First-principles data

NbS₂ (space group R3̄m); HSE06+D3(BJ); computed energy gap 0.0 eV; vs experiment: NbS2 (P63/mmc): band gap 0 eV (a metal, no gap)